Y₅ScRh₃Pd₃ (space group Imm2, orthorhombic); r2SCAN; N(E) within ~0.4 eV of EF 0.511 states/eV per atom; isotropic shear modulus μ (Hill approximation) 35.71 GPa; Hill-averaged Young's modulus 96.56 GPa; E_mix (ref. Sc₂RhPd and Y₂RhPd, both Fm3̄m) 14.39 meV atom⁻¹; Hill-averaged Poisson ratio 0.352; polycrystalline longitudinal sound velocity 4.506 km/s
Mg₂Rh₅CoB₂ (space group P4/mbm, tetragonal), neutral V_Mg, 40-atom cell, from the pure elements; optPBE-vdW (remark: doubtful: it includes the strain energy of another functional's geometry); defect formation enthalpy ΔHf 2.84 eV
K₂CdSnS₄ (space group I4̄2m, tetragonal), (001) facet, 13.4 Å film; SevenNet-l3i5 (machine-learned potential); surface formation energy 0.54 J/m^2
LaNiCuSi2 (space group P4/nmm); PET-OMat-S (machine-learned potential); lowest ω_opt(Γ) (< 0 if imaginary) 98.30 1/cm
CoNi₄Al₅ (space group C2/m, monoclinic); PET-OMat-S (machine-learned potential); lowest ω_opt(Γ) (< 0 if imaginary) 127.2 1/cm
AlB2-type plutonium diboride, C_B, 1 in 24; r2SCAN (remark: not the ground state; doubtful: the cells may be in different spin or electronic states, so their differences needn't come from the stated change); N(E) within ~0.4 eV of EF 0.668 states/eV per atom; near-EF spin polarization 44.09 %; total spin magnetic moment of the cell 48.13 Bohr magnetons; maximum site-projected spin moment 4.199 Bohr magnetons
SrRuZnP (space group P4/nmm, tetragonal); r2SCAN; N(E) within ~0.2 eV of EF 0.406 states/eV per atom
orthorhombic copper germanate, Pd_Ge, 25% Pd; r2SCAN+rVV10 (remark: not the ground state; doubtful: the cells may differ in a second way, such as a distortion that only some of them made, so their differences needn't come from the stated change); average nearest-neighbor distance at the 4-coordinate dopant site 1.987 Å
RuTeSe (space group P2/m, monoclinic); PET-MAD-S 1.6 (machine-learned potential); average volume per atom 21.0 Å³ per atom
ZnWO4 (space group P2/c), Ga substituting for W, 12.5% Ga; r2SCAN+D3(BJ)-ATM; total spin magnetic moment of the cell 3 Bohr magnetons; maximum site-projected spin moment 0.809 Bohr magnetons
RbAuC₂ (space group P4/mmm, tetragonal), Ba_Rb, 1 in 8; r2SCAN; substitution energy -0.97 eV
uranium antimonide (space group Fm3̄m, cubic), (001) facet, 9.1 Å film; PBEsol; magnetic moment 1.33 μB/atom
CuAgIn₁₂Bi₂ (space group I4/mmm, tetragonal); LDA (remark: doubtful: it includes the strain energy of another functional's geometry); E_f 0.09 eV/atom
Y₄Ga₂N (space group I4/mmm, tetragonal), (001) facet, 7.4 Å film; r2SCAN+D3(BJ)+SOC; E_vac − EF 2.83 eV
InGa₂As₃ (space group P4̄m2, tetragonal), neutral Ga_As (site 2 of 3), 24-atom cell, from the pure elements; r2SCAN+D3(BJ)+SOC (remark: doubtful: it includes the strain energy of another functional's geometry); defect formation enthalpy ΔHf 2.01 eV
ilmenite-type calcium stannate, (112̄0) facet, 11.0 Å film; PBEsol; electron affinity 4.02 eV
lanthanum scandate (space group P6̄m2, hexagonal); MACE-MPA-0+D3(BJ) (machine-learned potential); average volume per atom 18.6 Å³ per atom [experiment: LaScO3 (Pnma): volume 13.31 Å³/atom (diffraction)]
SrAgBiSe₃ (space group P2₁/m, monoclinic), (010) facet, 8.4 Å film; rev-vdW-DF2; electron affinity 4.06 eV
Nb₄W₂RuCu (space group R3̄m, rhombohedral), Mo_W, 1 in 8; r2SCAN+SOC; N(E) within ~0.4 eV of EF 0.551 states/eV per atom
W₂Ru₆SiGe₃ (space group I4mm, tetragonal); r2SCAN; N(E) within ~0.4 eV of EF 0.442 states/eV per atom; E_mix (ref. WRu₃Si₂ and WRu₃Ge₂, both P4/mmm) 9.154 meV atom⁻¹
TaIr, (101) film, about 11 Å thick ({210} on the underlying cubic axes); r2SCAN; N(E) within ~0.2 eV of EF 0.748 states/eV per atom
Sr3HfFe2O9 (space group P-3m1), Ru substituting for Fe, 1 in 6; PBEsol (remark: doubtful); substitution energy 0.86 eV
MgZrCo₂ (space group Fm3̄m, cubic); EAM (force field); polycrystalline longitudinal sound velocity 5.642 km/s; transverse sound velocity vt of the polycrystalline aggregate 2.639 km/s; Debye temperature from elastic constants 350.7 K
Na₃TeH (space group Pm3̄m, cubic), neutral V_H, 40-atom cell; HSEsol; calculated largest eigenvalue gap in the neighborhood of the Fermi level 1.374 eV; calculated energy gap between occupied and unoccupied states 1.083 eV; total spin magnetic moment of the cell 1 Bohr magnetons; maximum site-projected spin moment 0.021 Bohr magnetons